DFT results

crystal & symmetry & system & theory & remark & result & experimental value \\
\hline
tetragonal PbTiO3 & P4mm & -0.5% biaxial strain in the (001) plane & DFT (PBEsol) & - & ε$_{∞}$ (isotropic average) 6.214; direction-averaged n(0) 2.493; linear birefringence (e-ray index minus o-ray index) -0.056 & unstrained PbTiO3 (P4mm): electronic permittivity = 7 (300 K), refractive index = 2.668 (ceramic, at 633 nm, 300 K, ellipsometry) \\
Al2PAs & P3m1 & - & PBE+D3(BJ)-ATM & - & ε$_{∞}$ (isotropic average) 8.737; direction-averaged n(0) 2.956 & - \\
trigonal AlBN$_{2}$ & P3m1 & -2.4% (0001) biaxial strain, out-of-plane dimension fixed & DFT (PBE) & - & ε$_{∞}$ (isotropic average) 4.879 & - \\
Al2SbAs & P-4m2 & - & DFT (PBEsol) & doubtful & ε$_{∞}$ (isotropic average) 11.30; direction-averaged n(0) 3.362 & - \\
beta-GaN & - & keeping the AlN lattice & DFT (PBE) & - & ε$_{∞}$ (isotropic average) 5.546; direction-averaged n(0) 2.355; linear birefringence (e-ray index minus o-ray index) 0.000 & unstrained GaN (zinc blende, F-43m): electronic permittivity = 5.35 (single crystal, 300 K), refractive index = 2.3 (infrared) \\
hexagonal MoWSe$_{2}$Te$_{2}$ & P$\bar{6}$m2 & -2.25% (0001) biaxial strain, out-of-plane dimension fixed & PBEsol+D3(BJ) & doubtful & ε$_{∞}$ (isotropic average) 17.75 & - \\
3C-GeC & - & (001)-plane biaxial strain: +3% & DFT-LDA & - & ε$_{∞}$ (isotropic average) 8.240; direction-averaged n(0) 2.870; linear birefringence (e-ray index minus o-ray index) -0.080 & - \\
orthorhombic MgCd$_{3}$S$_{2}$Se$_{2}$ & Cmm2 & - & DFT (PBEsol) & doubtful & ε$_{∞}$ (isotropic average) 6.216; direction-averaged n(0) 2.493 & - \\
rhombohedral ZnSiN$_{2}$ & R3m & 9 GPa & PBE+D3(BJ) & doubtful & ε$_{∞}$ (isotropic average) 5.714 & - \\
zinc-blende CdS & - & (111)-plane biaxial strain: -3% & RPBE+D3 & doubtful & ε$_{∞}$ (isotropic average) 5.957; direction-averaged n(0) 2.441 & unstrained CdS (hawleyite, F-43m): refractive index = 2.5 (at 589 nm); unstrained CdS (zincblende, F-43m): electronic permittivity = 5.27 \\
GaP & R-3m & - & revPBE+D3(BJ) & - & ε$_{∞}$ (isotropic average) 12.07; direction-averaged n(0) 3.474 & GaP (F-43m): electronic permittivity = 9.04 (300 K); GaP (zincblende, F-43m): refractive index = 3.45 (298 K) \\
tetragonal PbCl$_{2}$ & P4$_{2}$/mnm & - & DFT (PBE) & - & ε$_{∞}$ (isotropic average) 4.024; direction-averaged n(0) 2.006; linear birefringence (e-ray index minus o-ray index) 0.047 & PbCl2 (Pnma): electronic permittivity = 4.5 (square of refractive index), refractive index = 2.199 (298 K) \\
chalcopyrite AlAgTe$_{2}$ & - & - & DFT (PBE) & doubtful & ε$_{∞}$ (isotropic average) 8.854; direction-averaged n(0) 2.976 & - \\
orthorhombic TiCaO$_{3}$ & Amm2 & - & DFT (PBEsol) & - & ε$_{∞}$ (isotropic average) 5.751; direction-averaged n(0) 2.398 & TiCaO3 (Pnma): electronic permittivity = 6 (300 K); TiCaO3 (perovskite, Pnma): refractive index = 2.34 (natural mineral) \\
Cu2CN2 & I4/mmm & -1.5% biaxial strain in the (100) plane & DFT (PBEsol) & - & ε$_{∞}$ (isotropic average) 6.702; direction-averaged n(0) 2.589 & - \\
rutile TiO$_{2}$ & P4$_{2}$/mnm & +1.5% [100]/[001] shear strain & DFT (PBEsol) & - & ε$_{∞}$ (isotropic average) 7.963; direction-averaged n(0) 2.822 & unstrained TiO2 (rutile, P42/mnm): electronic permittivity = 7.33 (low temperature), refractive index = 2.8 (powder, filler pigment) \\
CuAu-type InGaP$_{2}$ & - & - & DFT (PBEsol) & doubtful & ε$_{∞}$ (isotropic average) 11.32 & - \\
BN & F-43m & - & DFT-LDA & - & ε$_{∞}$ (isotropic average) 4.542; direction-averaged n(0) 2.131; linear birefringence (e-ray index minus o-ray index) 0.000 & electronic permittivity = 4.5 (cubic, 300 K), refractive index = 2.1 (zincblende); BN (hexagonal layered (hBN), P63/mmc): size of the birefringence = 0.9 (single crystal, at 250 nm, optically negative, imaging spectroscopic ellipsometry) \\
trigonal ZnCdCaSe$_{3}$ & P3m1 & - & DFT (PBEsol) & doubtful & ε$_{∞}$ (isotropic average) 6.476; direction-averaged n(0) 2.545 & - \\
Hf2Si3C5 & R3m & - & DFT (PBE) & doubtful & ε$_{∞}$ (isotropic average) 11.94; direction-averaged n(0) 3.456 & - \\
α-cristobalite SiO$_{2}$ & - & - & PBE+D3(BJ) & - & ε$_{∞}$ (isotropic average) 2.245 & electronic permittivity = 2.21 (in the basal plane) \\
β-NaS & P6$_{3}$/mmc & - & DFT (PBEsol) & doubtful & ε$_{∞}$ (isotropic average) 4.303; direction-averaged n(0) 2.074 & - \\
monoclinic PdBr$_{2}$ & C2/c & +3.6% [001]/[010] shear strain & PBE+D3(BJ) & doubtful & ε$_{∞}$ (isotropic average) 7.064; direction-averaged n(0) 2.658 & - \\
BeZnO2 & P3m1 & - & DFT (PBEsol) & - & ε$_{∞}$ (isotropic average) 3.921 & - \\
zinc-blende ZnSe & F-43m & +1% biaxial strain in the (111) plane & DFT (PBE) & doubtful & ε$_{∞}$ (isotropic average) 7.446; direction-averaged n(0) 2.729 & unstrained ZnSe (F-43m): electronic permittivity = 5.9; unstrained ZnSe (cubic, F-43m): refractive index = 2.6 (single crystal, at 633 nm) \\
cubic SnRbCsBr$_{6}$ & F$\bar{4}$3m & - & DFT (PBE) & - & ε$_{∞}$ (isotropic average) 3.275; direction-averaged n(0) 1.810; linear birefringence (e-ray index minus o-ray index) 0.000 & - \\
cubic AuRb & Pm$\bar{3}$m & - & DFT (PBE) & - & ε$_{∞}$ (isotropic average) 5.276 & - \\
monoclinic HfSe$_{2}$ & P2$_{1}$/c & (100)-plane biaxial strain: -1% & r2SCAN meta-GGA & doubtful & ε$_{∞}$ (isotropic average) 11.63; direction-averaged n(0) 3.411 & unstrained HfSe2 (P-3m1): electronic permittivity = 7.25 (in the basal plane, FTIR micro-reflectance), refractive index = 2.84 (at 589 nm, only one index listed) \\
Cu3PS4 & Pmn21 & - & DFT (PBEsol) & doubtful & ε$_{∞}$ (isotropic average) 10.24; direction-averaged n(0) 3.200 & - \\
MgO & Fm-3m & - & DFT (PBEsol) & - & ε$_{∞}$ (isotropic average) 3.244; direction-averaged n(0) 1.801; linear birefringence (e-ray index minus o-ray index) 0.000 & electronic permittivity = 2.95 (NaCl type, infrared reflectivity oscillator fit), refractive index = 1.73 (at 589 nm) \\
monoclinic BiSbSe$_{3}$ & Cc & - & DFT (PBE) & doubtful & ε$_{∞}$ (isotropic average) 13.86; direction-averaged n(0) 3.723 & - \\
elpasolite AlNaK$_{2}$F$_{6}$ & - & - & DFT (PBEsol) & - & ε$_{∞}$ (isotropic average) 2.016; direction-averaged n(0) 1.420; linear birefringence (e-ray index minus o-ray index) 0.000 & refractive index = 1.376 (elpasolite, at 589 nm) \\